First-principles data

Task: estimate the a learned potential, on a structure that the potential relaxed and DFT didn't result for Li4SbO5 in P1.
Answer: volume of the MLFF-optimized structure without DFT optimization 9.47 Å³/atom, MLIP formation energy (MLIP-relaxed structure, no DFT relaxation) -1.961 eV/atom and ML-potential decomposition energy (negative if stable, structure relaxed by the potential and not by DFT) 70 meV/atom

Task: estimate the a learned potential, on a structure that the potential relaxed and DFT didn't result for BaNiF6 in F-43m.
Answer: volume of the MLFF-optimized structure without DFT optimization 15.43 Å³/atom, MLIP formation energy (MLIP-relaxed structure, no DFT relaxation) -2.593 eV/atom and ML-potential decomposition energy (negative if stable, structure relaxed by the potential and not by DFT) 26 meV/atom

Task: estimate the a learned potential, on a structure that the potential relaxed and DFT didn't result for the nickel chromium oxide Ni2CrO5 in I41/amd.
Answer: volume of the MLFF-optimized structure without DFT optimization 11.41 Å³/atom, MLIP formation energy (MLIP-relaxed structure, no DFT relaxation) -1.387 eV/atom and ML-potential decomposition energy (negative if stable, structure relaxed by the potential and not by DFT) 82 meV/atom

Task: estimate the a learned potential, on a structure that the potential relaxed and DFT didn't result for the cerium yttrium oxide CeY2O5 in Imm2.
Answer: volume of the MLFF-optimized structure without DFT optimization 14.45 Å³/atom, MLIP formation energy (MLIP-relaxed structure, no DFT relaxation) -3.823 eV/atom and ML-potential decomposition energy (negative if stable, structure relaxed by the potential and not by DFT) 103 meV/atom

Task: estimate the a learned potential, on a structure that the potential relaxed and DFT didn't result for Li6CuSn intermetallic in Fm-3m.
Answer: volume of the MLFF-optimized structure without DFT optimization 16.96 Å³/atom, MLIP formation energy (MLIP-relaxed structure, no DFT relaxation) -0.150 eV/atom and ML-potential decomposition energy (negative if stable, structure relaxed by the potential and not by DFT) 109 meV/atom

Task: estimate the a learned potential, on a structure that the potential relaxed and DFT didn't result for Bi2TcO5 in C2/m.
Answer: volume of the MLFF-optimized structure without DFT optimization 14.50 Å³/atom, MLIP formation energy (MLIP-relaxed structure, no DFT relaxation) -1.290 eV/atom and ML-potential decomposition energy (negative if stable, structure relaxed by the potential and not by DFT) 27 meV/atom

Q: What does a learned potential, on a structure that the potential relaxed and DFT didn't give for the lithium lutetium iron oxide Li2Lu2FeO5 in C2/m?
A: The volume of the MLFF-optimized structure without DFT optimization is 10.93 Å³/atom, the MLIP formation energy (MLIP-relaxed structure, no DFT relaxation) is -2.885 eV/atom and the ML-potential decomposition energy (negative if stable, structure relaxed by the potential and not by DFT) is 82 meV/atom.

Task: estimate the a learned potential, on a structure that the potential relaxed and DFT didn't result for the sodium oxide NaO in Pnma.
Answer: volume of the MLFF-optimized structure without DFT optimization 12.16 Å³/atom, MLIP formation energy (MLIP-relaxed structure, no DFT relaxation) -1.284 eV/atom and ML-potential decomposition energy (negative if stable, structure relaxed by the potential and not by DFT) -139 meV/atom
Measurements on NaO (P-62m) find a formation enthalpy of -1.324 eV/atom (298 K). Measurements on NaO (P-62m) find a volume of 12.48 Å³/atom (diffraction).

Q: What does a learned potential, on a structure that the potential relaxed and DFT didn't give for ScRh2Sn2 intermetallic in Pmmn?
A: The volume of the MLFF-optimized structure without DFT optimization is 18.74 Å³/atom, the MLIP formation energy (MLIP-relaxed structure, no DFT relaxation) is -0.787 eV/atom and the ML-potential decomposition energy (negative if stable, structure relaxed by the potential and not by DFT) is 30 meV/atom.

Task: estimate the a learned potential, on a structure that the potential relaxed and DFT didn't result for the potassium nickel fluoride K8Ni5F26 in I4/m.
Answer: volume of the MLFF-optimized structure without DFT optimization 18.22 Å³/atom, MLIP formation energy (MLIP-relaxed structure, no DFT relaxation) -2.264 eV/atom and ML-potential decomposition energy (negative if stable, structure relaxed by the potential and not by DFT) 84 meV/atom

Q: What does a learned potential, on a structure that the potential relaxed and DFT didn't give for the sodium bismuth aluminum oxide NaBiAl2O6 in R3?
A: The volume of the MLFF-optimized structure without DFT optimization is 10.41 Å³/atom, the MLIP formation energy (MLIP-relaxed structure, no DFT relaxation) is -2.266 eV/atom and the ML-potential decomposition energy (negative if stable, structure relaxed by the potential and not by DFT) is 108 meV/atom.

Q: What does a learned potential, on a structure that the potential relaxed and DFT didn't give for the magnesium manganese nitride Mg5Mn2N8 in P-4?
A: The volume of the MLFF-optimized structure without DFT optimization is 12.81 Å³/atom, the MLIP formation energy (MLIP-relaxed structure, no DFT relaxation) is -0.227 eV/atom and the ML-potential decomposition energy (negative if stable, structure relaxed by the potential and not by DFT) is 436 meV/atom.

Q: What does a learned potential, on a structure that the potential relaxed and DFT didn't give for the thallium molybdenum fluoride TlMoF4 in C2?
A: The volume of the MLFF-optimized structure without DFT optimization is 17.82 Å³/atom, the MLIP formation energy (MLIP-relaxed structure, no DFT relaxation) is -2.156 eV/atom and the ML-potential decomposition energy (negative if stable, structure relaxed by the potential and not by DFT) is 55 meV/atom.

Q: What does a learned potential, on a structure that the potential relaxed and DFT didn't give for the lithium cobalt germanide LiCo3Ge4 in R3?
A: The volume of the MLFF-optimized structure without DFT optimization is 12.52 Å³/atom, the MLIP formation energy (MLIP-relaxed structure, no DFT relaxation) is -0.157 eV/atom and the ML-potential decomposition energy (negative if stable, structure relaxed by the potential and not by DFT) is 103 meV/atom.

Q: What does a learned potential, on a structure that the potential relaxed and DFT didn't give for SrLaCoGeO6 in R3?
A: The volume of the MLFF-optimized structure without DFT optimization is 10.89 Å³/atom, the MLIP formation energy (MLIP-relaxed structure, no DFT relaxation) is -2.581 eV/atom and the ML-potential decomposition energy (negative if stable, structure relaxed by the potential and not by DFT) is 80 meV/atom.

Q: What does a learned potential, on a structure that the potential relaxed and DFT didn't give for Sc7As8 in Fm-3m?
A: The volume of the MLFF-optimized structure without DFT optimization is 21.15 Å³/atom, the MLIP formation energy (MLIP-relaxed structure, no DFT relaxation) is -1.228 eV/atom and the ML-potential decomposition energy (negative if stable, structure relaxed by the potential and not by DFT) is 197 meV/atom.

Task: estimate the a learned potential, on a structure that the potential relaxed and DFT didn't result for NaYb2NiO5 in P4/mbm.
Answer: volume of the MLFF-optimized structure without DFT optimization 11.94 Å³/atom, MLIP formation energy (MLIP-relaxed structure, no DFT relaxation) -2.563 eV/atom and ML-potential decomposition energy (negative if stable, structure relaxed by the potential and not by DFT) 135 meV/atom

Q: What does a learned potential, on a structure that the potential relaxed and DFT didn't give for LiRu2Sb in Fm-3m?
A: The volume of the MLFF-optimized structure without DFT optimization is 14.26 Å³/atom, the MLIP formation energy (MLIP-relaxed structure, no DFT relaxation) is -0.149 eV/atom and the ML-potential decomposition energy (negative if stable, structure relaxed by the potential and not by DFT) is 183 meV/atom.

Q: What does a learned potential, on a structure that the potential relaxed and DFT didn't give for NaAlSnO4 in P-6?
A: The volume of the MLFF-optimized structure without DFT optimization is 10.39 Å³/atom, the MLIP formation energy (MLIP-relaxed structure, no DFT relaxation) is -2.478 eV/atom and the ML-potential decomposition energy (negative if stable, structure relaxed by the potential and not by DFT) is 64 meV/atom.

Task: estimate the a learned potential, on a structure that the potential relaxed and DFT didn't result for NaLaTiReO6 in P21.
Answer: volume of the MLFF-optimized structure without DFT optimization 11.82 Å³/atom, MLIP formation energy (MLIP-relaxed structure, no DFT relaxation) -2.740 eV/atom and ML-potential decomposition energy (negative if stable, structure relaxed by the potential and not by DFT) 41 meV/atom

Task: estimate the a learned potential, on a structure that the potential relaxed and DFT didn't result for the cesium barium fluoride Cs2BaF4 in Pbca.
Answer: volume of the MLFF-optimized structure without DFT optimization 26.28 Å³/atom, MLIP formation energy (MLIP-relaxed structure, no DFT relaxation) -3.375 eV/atom and ML-potential decomposition energy (negative if stable, structure relaxed by the potential and not by DFT) 63 meV/atom

Q: What does a learned potential, on a structure that the potential relaxed and DFT didn't give for LiRuZnGe in F-43m?
A: The volume of the MLFF-optimized structure without DFT optimization is 13.31 Å³/atom, the MLIP formation energy (MLIP-relaxed structure, no DFT relaxation) is -0.223 eV/atom and the ML-potential decomposition energy (negative if stable, structure relaxed by the potential and not by DFT) is 71 meV/atom.

Task: estimate the a learned potential, on a structure that the potential relaxed and DFT didn't result for the potassium thallium aluminum fluoride K2Tl2Al3F13 in P2/m.
Answer: volume of the MLFF-optimized structure without DFT optimization 14.38 Å³/atom, MLIP formation energy (MLIP-relaxed structure, no DFT relaxation) -3.337 eV/atom and ML-potential decomposition energy (negative if stable, structure relaxed by the potential and not by DFT) 32 meV/atom

Task: estimate the a learned potential, on a structure that the potential relaxed and DFT didn't result for the barium strontium osmium oxide Ba2Sr2Os2O9 in P321.
Answer: volume of the MLFF-optimized structure without DFT optimization 14.36 Å³/atom, MLIP formation energy (MLIP-relaxed structure, no DFT relaxation) -2.297 eV/atom and ML-potential decomposition energy (negative if stable, structure relaxed by the potential and not by DFT) 8 meV/atom

Q: What does a learned potential, on a structure that the potential relaxed and DFT didn't give for Ti3As4 in I-43d?
A: The volume of the MLFF-optimized structure without DFT optimization is 16.70 Å³/atom, the MLIP formation energy (MLIP-relaxed structure, no DFT relaxation) is -0.648 eV/atom and the ML-potential decomposition energy (negative if stable, structure relaxed by the potential and not by DFT) is 206 meV/atom.

Q: What does a learned potential, on a structure that the potential relaxed and DFT didn't give for Ni2PdBe2 in I4mm?
A: The volume of the MLFF-optimized structure without DFT optimization is 9.99 Å³/atom, the MLIP formation energy (MLIP-relaxed structure, no DFT relaxation) is -0.406 eV/atom and the ML-potential decomposition energy (negative if stable, structure relaxed by the potential and not by DFT) is 39 meV/atom.

Q: What does a learned potential, on a structure that the potential relaxed and DFT didn't give for the titanium zinc silicide TiZnSi in P4/nmm?
A: The volume of the MLFF-optimized structure without DFT optimization is 14.65 Å³/atom, the MLIP formation energy (MLIP-relaxed structure, no DFT relaxation) is -0.350 eV/atom and the ML-potential decomposition energy (negative if stable, structure relaxed by the potential and not by DFT) is 122 meV/atom.

Q: What does a learned potential, on a structure that the potential relaxed and DFT didn't give for Na2TiTe3O12 in P-1?
A: The volume of the MLFF-optimized structure without DFT optimization is 11.32 Å³/atom, the MLIP formation energy (MLIP-relaxed structure, no DFT relaxation) is -1.579 eV/atom and the ML-potential decomposition energy (negative if stable, structure relaxed by the potential and not by DFT) is 69 meV/atom.

Task: estimate the a learned potential, on a structure that the potential relaxed and DFT didn't result for the lithium dysprosium sulfide Li3DyS3 in Pm.
Answer: volume of the MLFF-optimized structure without DFT optimization 19.12 Å³/atom, MLIP formation energy (MLIP-relaxed structure, no DFT relaxation) -1.836 eV/atom and ML-potential decomposition energy (negative if stable, structure relaxed by the potential and not by DFT) 45 meV/atom

Task: estimate the a learned potential, on a structure that the potential relaxed and DFT didn't result for the magnesium phosphide Mg2P in Cmcm.
Answer: volume of the MLFF-optimized structure without DFT optimization 21.19 Å³/atom, MLIP formation energy (MLIP-relaxed structure, no DFT relaxation) -0.552 eV/atom and ML-potential decomposition energy (negative if stable, structure relaxed by the potential and not by DFT) 129 meV/atom

Task: estimate the a learned potential, on a structure that the potential relaxed and DFT didn't result for LiCuF2 in R-3m.
Answer: volume of the MLFF-optimized structure without DFT optimization 10.57 Å³/atom, MLIP formation energy (MLIP-relaxed structure, no DFT relaxation) -2.233 eV/atom and ML-potential decomposition energy (negative if stable, structure relaxed by the potential and not by DFT) 68 meV/atom

Task: estimate the a learned potential, on a structure that the potential relaxed and DFT didn't result for Gd2NF3 in Pmn21.
Answer: volume of the MLFF-optimized structure without DFT optimization 12.70 Å³/atom, MLIP formation energy (MLIP-relaxed structure, no DFT relaxation) -3.404 eV/atom and ML-potential decomposition energy (negative if stable, structure relaxed by the potential and not by DFT) 121 meV/atom